Q: What does HSE06+D3 give for C4H5I3O3 in P-1 (under 6 GPa pressure)?
A: The computed bandgap energy is 2.51 eV.

Task: estimate the r2SCANh result for BaTi2O5 in C2/m.
Answer: computed bandgap energy 3.09 eV
Experiment gives BaTi2O5 (C2) an optical gap of 3.4 eV (roughly, at an unstated temperature, from the optical absorption edge, on a single crystal).

Task: estimate the HSE result for Y3CoC4 in C2/m (on the lattice of Ca3CoC4).
Answer: computed bandgap energy 0.00 eV

Q: What does DD-RSH-CAM give for Sr2HfPtO6 in Fm-3m (under 2.5 GPa pressure)?
A: The computed bandgap energy is 4.92 eV.

Q: What does PBEsol+DMFT give for TiCoFe4 in F-43m?
A: The computed bandgap energy is 0.00 eV.

Task: estimate the rev-vdW-DF2 result for Ga2SeS in R3m.
Answer: computed bandgap energy 1.03 eV

Task: estimate the HISS result for TiRhCoIn in I-4m2.
Answer: computed bandgap energy 0.00 eV

Q: What does HSE06+D3 give for As2TeSeBr2 in Pm?
A: The computed bandgap energy is 1.27 eV.

Q: What does HSE12s give for MnGe in Pm-3m?
A: The computed bandgap energy is 0.00 eV.
Measurements on MnGe (P213) find a band gap of 0 eV (a metal, no gap).

Task: estimate the GGA-PBEsol result for YPtPO in P4/nmm.
Answer: computed bandgap energy 0.00 eV

Q: What does SCAN give for Si2CGe in Pmc21 (-1.5% biaxial strain in the (100) plane)?
A: The computed bandgap energy is 0.00 eV.

Q: What does HSE12s give for H4MnO2F2 in C2/m?
A: The computed bandgap energy is 5.48 eV.